DFT results

According to vdW-DF-cx, HfZrC2O8 (I-4m2) (pressurized to 1.5 GPa) has a conduction-band effective mass of 1.63 m0. At the PBE+D3(BJ) level, 1T-TiSe2 (P-3m1) (at 4.5 GPa) shows an average volume per atom of 18.9 A^3/atom. Experimentally, TiSe2 (P-3m1) at ambient pressure has a volume of 21.80 Å³/atom (diffraction). At the r2SCAN level, La3CrPbO8 (Cmcm) shows a max. atomic spin moment ms of 0.970 Bohr magnetons. At the PBE level, Pb2SeTe (Cm) (remark: doubtful: it includes the strain energy of another functional's geometry) shows a ΔE vs. C2/m order of -7.726 meV per atom.